We ran HSE06 hybrid DFT on the (010) surface of ZrTa2C3 [C2/c] (9.6 Å film) and found that its average DOS within approximately ±0.2 eV of the Fermi level is 0.261 states/eV per atom.

We ran DFT-LDA on I substituting for Se (site 1 of 2) in ScSe [P63/mmc] (1 in 16) and found that its average DOS within approximately ±0.4 eV of the Fermi level is 0.521 states/eV per atom.

When Pd_In (q = 0) in Mg3Pd4In2 [No. 164] (36-atom simulation cell, with respect to the elemental phases) is calculated with OFR2 (remark: doubtful: it includes the strain energy of another functional's geometry), the ΔEf is 0.62 eV.

When Ta2Nb4As3P3 [No. 44] is calculated with mBEEF, the average DOS within approximately ±0.4 eV of the Fermi level is 0.229 states/eV per atom.

We ran HSE06 hybrid DFT on the ZrTiCoPd (110) surface [No. 99] (film 6.3 angstroms in thickness) and found that its electron work function is 3.75 eV.

We ran DFT (PBEsol) on Ba3OsRu2Rh3P6 [F222] and found that its E_form is -1.00 eV/atom.

When TlCl [No. 225] is calculated with TM, the volume is 32.3 Å³/atom. When TlCl (Pm-3m) is measured, the volume is 29.68 Å³/atom (diffraction).

We ran DFT-LDA on Y2Sb [No. 129] and found that its average DOS within approximately ±0.2 eV of the Fermi level is 0.798 states/eV per atom.

When the Zr4CoAg (101) surface [No. 124] (film 6.2 angstroms in thickness) is calculated with DFT (PBEsol), the surface energy σ is 1.77 J/m2.

When a (10-10)-oriented slab of Zr8NO2 (with a thickness of about 12 Å, orientation given in the ordered crystal's own axes) is calculated with vdW-DF, the calculated band gap is 0.00 eV.

When AuInBi [No. 12] is calculated with r²SCAN+SOC, the average DOS within approximately ±0.4 eV of the Fermi level is 0.381 states/eV per atom.

When Nb substituting for Ti (site 1 of 3) in Ti5Sn2 [C2/m] (1 in 20) is calculated with DFT (PBEsol), the average DOS within approximately ±0.4 eV of the Fermi level is 1.165 states/eV per atom.